First-principles data

With G0W0 from r2SCAN, we obtain for Cs2HgSe2 (Pbam) (on the r2SCAN+rVV10 structure) a calculated energy gap of 3.78 eV. In experiments on Cs2HgSe2 (Pbam), the optical gap is 2.9 eV (powder, diffuse reflectance onset).
Calculations on Fe7C3 (Pnma) with r2SCAN+D3 yield a second-order elastic constant C33 of 416 GPa, a second-order elastic constant C44 of 103 GPa and a second-order elastic constant C66 of 72.0 GPa.